formula & space group & system & theory & remark & result & measured \\
\hline
SrScInO4 & Cmc21 & - & r2SCAN & - & mean electronic relative permittivity 4.181; long-wavelength refractive index (mean over directions) 2.045 & - \\
SrCu2SiS3Se & #1 & (001)-plane biaxial strain: +1.6%, cell clamped out of plane & r2SCAN+D4 & - & mean electronic relative permittivity 5.866; long-wavelength refractive index (mean over directions) 2.422 & - \\
Mg5ZnTeS2Se3 & P1 & - & PBEsol & - & mean electronic relative permittivity 5.125; long-wavelength refractive index (mean over directions) 2.264 & - \\
BaMgTe2 & Cm & - & r2SCAN & - & mean electronic relative permittivity 6.618; long-wavelength refractive index (mean over directions) 2.573 & - \\
KBaGaO3 & #12 & - & PBEsol & - & mean electronic relative permittivity 3.429; long-wavelength refractive index (mean over directions) 1.852 & - \\
BaScGeF & P4/nmm & -1% biaxial strain in the (110) plane & r2SCAN & doubtful & mean electronic relative permittivity 8.060; long-wavelength refractive index (mean over directions) 2.839 & - \\
Na2HgSe2 & #139 & biaxially strained by -0.8% in the (001) plane & r2SCAN & - & mean electronic relative permittivity 4.170; long-wavelength refractive index (mean over directions) 2.042 & - \\
BAsO4 & F-43m & on the lattice of BNbO4 & PBEsol & - & mean electronic relative permittivity 3.095; long-wavelength refractive index (mean over directions) 1.759; birefringence (extraordinary less ordinary index) 0.000 & unstrained BAsO4 (tetragonal, I-4): refractive index 1.68 (at 589 nm) \\
MgAl2O4 spinel & #227 & - & r2SCAN & - & mean electronic relative permittivity 2.903; long-wavelength refractive index (mean over directions) 1.704; birefringence (extraordinary less ordinary index) 0.000 & electronic permittivity 2.95 (square of refractive index, labelled sodium D line), refractive index 1.718 (powder, at 589 nm, grain immersion) \\
Pb3ZnS4 & #38 & - & PBEsol & doubtful & mean electronic relative permittivity 14.77; long-wavelength refractive index (mean over directions) 3.843 & - \\
BeNa2I3Br & #8 & keeping the BeAg2I3Br lattice & r2SCAN & - & mean electronic relative permittivity 2.999; long-wavelength refractive index (mean over directions) 1.732 & - \\
BaSrPt2O6 & #38 & keeping the BaCaPt2O6 lattice & PBEsol & doubtful & mean electronic relative permittivity 8.144; long-wavelength refractive index (mean over directions) 2.854 & - \\
Ac4SeS3Cl4 & P-43m & - & r2SCAN & - & mean electronic relative permittivity 4.383; long-wavelength refractive index (mean over directions) 2.094; birefringence (extraordinary less ordinary index) 0.000 & - \\
SrCO3 & #160 & +1% uniaxial deformation along [1-100] & LDA & - & mean electronic relative permittivity 2.898; long-wavelength refractive index (mean over directions) 1.702 & unstrained SrCO3 (Pnma): refractive index 1.61 (at 589 nm) \\
Zn2SSe & #5 & - & PBEsol & - & mean electronic relative permittivity 6.737; long-wavelength refractive index (mean over directions) 2.596 & - \\
Ag5BrI4 & #139 & biaxially strained by -1% in the (110) plane & r2SCAN & - & mean electronic relative permittivity 6.244; long-wavelength refractive index (mean over directions) 2.499 & - \\